sodium beryllate (Na2BeO2) (Ibam) by the RPA on the volume (on PBEsol's orbitals) -> volume by the RPA 10.18 Å³ per atom [experimental value: Na2BeO2 (P21): volume = 11.89 Å³/atom (diffraction)]